When V (space group Im-3m) (at 12 GPa) is calculated with MEAM (force field), the V/N is 13.0 Å³/atom. Experiment gives V (Im-3m) at ambient pressure a volume of 13.94 Å³/atom (diffraction).

We ran PBE on B2 IrAl and found that its V/N is 13.7 Å³/atom.

When TaNbC2 (space group P4/mmm) is calculated with PBEsol, the V/N is 11.0 Å³/atom.

When BaPbSe2 (space group P4/mmm) is calculated with PET-OMAD-S (machine-learned potential), the V/N is 32.1 Å³/atom.

We ran PBEsol on Si2GeSn (space group P-4m2) and found that its V/N is 24.0 Å³/atom.

When C15 LaNi2 is calculated with PBE, the V/N is 16.7 Å³/atom. Experiment gives LaNi2 (Fd-3m) a volume of 16.29 Å³/atom (diffraction).

We ran PET-OMat-S (machine-learned potential) on YScIn2N4 (space group P4mm) and found that its V/N is 13.2 Å³/atom.

We ran r2SCAN on double perovskite Ba2InSbO6 and found that its V/N is 14.3 Å³/atom.

We ran PET-OMat-S (machine-learned potential) on hcp lanthanum and found that its V/N is 37.6 Å³/atom. When La (Fm-3m) is measured, the volume is 37.13 Å³/atom (diffraction).

When GeSiC2 (space group P-4m2) is calculated with GFN1-xTB (tight binding), the V/N is 11.8 Å³/atom.

We ran PET-MAD-S 1.6 (machine-learned potential) on cubic cadmium indium sulfide and found that its V/N is 23.2 Å³/atom. When it is measured, the volume is 22.48 Å³/atom (diffraction).

When iridium disulfide (space group P42/mnm) is calculated with PBEsol, the V/N is 17.2 Å³/atom. In the lab, IrS2 (Pnma) shows a volume of 16.54 Å³/atom (diffraction).

We ran PW91 on hcp scandium (uniaxial strain ε = -4.5% along [0001]) and found that its V/N is 23.8 Å³/atom. Experimentally, unstrained Sc (P63/mmc) has a volume of 24.81 Å³/atom (diffraction).

When wurtzite BP (space group P63mc) (at 3 GPa) is calculated with PET-OMat-S+D3(BJ) (machine-learned potential), the V/N is 11.2 Å³/atom. In the lab, BP (F-43m) at ambient pressure shows a volume of 11.77 Å³/atom (diffraction).

When CuRh (space group P4/mmm) is calculated with PBEsol, the V/N is 12.6 Å³/atom.

When beta-cristobalite silica (space group I-42d) (pressure: 8 GPa) is calculated with PET-OMat-S (machine-learned potential), the V/N is 12.2 Å³/atom. In the lab, SiO2 (P3221) at ambient pressure shows a volume of 13.03 Å³/atom (diffraction).

We ran PBEsol on fluorite-type strontium chloride (space group Fm-3m) (pressure: 0.5 GPa) and found that its V/N is 27.2 Å³/atom. Measurements on SrCl2 (Fm-3m) at ambient pressure find a volume of 28.23 Å³/atom (diffraction).

We ran PBEsol on GaBP2 (space group P3m1) (+3.6% equibiaxial strain in (0001)) and found that its V/N is 16.6 Å³/atom.

We ran r2SCAN on wurtzite aluminum nitride (+2% equibiaxial strain in (0001)) and found that its V/N is 10.7 Å³/atom. Measurements on unstrained AlN (P63mc) find a volume of 10.43 Å³/atom (diffraction).

We ran r2SCAN+D4 on LiH (space group Fm-3m) and found that its V/N is 7.9 Å³/atom. When it is measured, the volume is 8.16 Å³/atom (diffraction).

When antifluorite rubidium oxide is calculated with PET-MAD-S 1.6+D3(BJ) (machine-learned potential), the V/N is 25.1 Å³/atom. As measured, it has a volume of 25.52 Å³/atom (diffraction).

We ran PBEsol on hR3-calcium disilicide and found that its V/N is 21.9 Å³/atom. In experiments on CaSi2 (P-3m1), the volume is 22.25 Å³/atom (diffraction).

When mercuric fluoride (space group Fm-3m) is calculated with r2SCAN, the V/N is 14.3 Å³/atom. Measurements on it find a volume of 14.17 Å³/atom (diffraction).

When Al2PSb (space group P-4m2) (-0.75% uniaxial strain along [001]) is calculated with LDA, the V/N is 24.1 Å³/atom.